Simulation summary

Calculations on Cd2SPo [I-42d] with PET-MAD-S 1.6 (machine-learned potential) yield a V/N of 31 Å^3/atom. Calculations on ordered Zr0.25Ti0.75TaGe [Amm2] with PET-OMat-S (machine-learned potential) yield a V/N of 18 Å^3/atom. Calculations on Pb6Te3Se2S [Pmm2] with HSE yield a V/N of 32 Å^3/atom. Calculations on Bi2Te2Se [Cm] with GFN1-xTB (tight binding) yield a V/N of 29 Å^3/atom. With r²SCAN, we obtain for ZrSc3Co8Al4 [Pm-3m] a V/N of 13 Å^3/atom. With HSE, we obtain for La3Rh2In2Ga [Amm2] a V/N of 25 Å^3/atom. With GGA-PBEsol, we obtain for MgCu6Zn6 [P6/mmm] a V/N of 13 Å^3/atom. With GGA-PBEsol, we obtain for Pt3Pd2Cu [P-3m1] a V/N of 14 Å^3/atom. Calculations on La5RuSn2 [Pbam] with PET-OMat-S (machine-learned potential) yield a V/N of 32 Å^3/atom. With PET-MAD-S 1.6 (machine-learned potential), we obtain for BaAgAlH6 [F-43m] a V/N of 13 Å^3/atom. With PET-OMat-S+D3(BJ) (machine-learned potential), we obtain for In2Al2BAs3P2 [Cm] a V/N of 21 Å^3/atom. With MACE-MPA-0 (machine-learned potential), we obtain for BaPdO3 [P63mc] a V/N of 16 Å^3/atom. Calculations on Fe2NiAs [I-4] with GGA-PBEsol yield a V/N of 12 Å^3/atom. As measured, U2TlSe6 (Immm) has a volume of 26.97 Å³/atom (100 K, diffraction). With GGA-PBEsol, we obtain for U2TlSe6 [Immm] a V/N of 25 Å^3/atom. With PET-OMAD-S (machine-learned potential), we obtain for SrYSb [I4/mmm] a V/N of 32 Å^3/atom. With r²SCAN, we obtain for ZrMnP [Pnma] a V/N of 15 Å^3/atom. Calculations on Mn2Pt6Ni [Fmmm] with MACE-MPA-0 (machine-learned potential) (remark: not the ground state) yield a V/N of 15 Å^3/atom. With GGA-PBEsol, we obtain for CmCd3O4 [Pm-3m] a V/N of 14 Å^3/atom. With GGA-PBEsol, we obtain for CaSb [P6_3/mmc] a V/N of 31 Å^3/atom. With GGA-PBEsol, we obtain for ordered Mg0.2Hg0.8S0.2Te0.7Se0.1 [Pm] a V/N of 32 Å^3/atom. In the lab, KICl2 (P21/c) shows a volume of 33.47 Å³/atom (diffraction). Calculations on KICl2 (potassium dichloroiodate) [C2/c] with r2SCAN+D3(BJ)-ATM+SOC yield a V/N of 36 Å^3/atom. Calculations on Mg2LaInSi [I4mm] with PET-OMAD-S (machine-learned potential) yield a V/N of 23 Å^3/atom. Calculations on Ba5Mg4In4 [C2/m] with r²SCAN yield a V/N of 35 Å^3/atom. Calculations on Na2Li2IrO4 [C2/m] with GGA-PBEsol yield a V/N of 11 Å^3/atom. With r²SCAN, we obtain for MgNi2In [P6_3/mmc] a V/N of 15 Å^3/atom. With GGA-PBEsol, we obtain for Ta3MoW2Al2 [I4mm] a V/N of 16 Å^3/atom. With GGA-PBEsol, we obtain for CeAu2Ge2 [Fmmm] a V/N of 20 Å^3/atom. With GGA-PBEsol, we obtain for Pd3Au2Mg [Cmmm] a V/N of 16 Å^3/atom. Calculations on Hf3Co2Au3 [P-62m] with GGA-PBEsol yield a V/N of 16 Å^3/atom. Calculations on KTlCdSnTe4 [I222] with GGA-PBEsol yield a V/N of 32 Å^3/atom. With r²SCAN, we obtain for RuAgO4 [I4_1/a] a V/N of 13 Å^3/atom. With LDA+SOC, we obtain for AuAl [Pnma] a V/N of 17 Å^3/atom.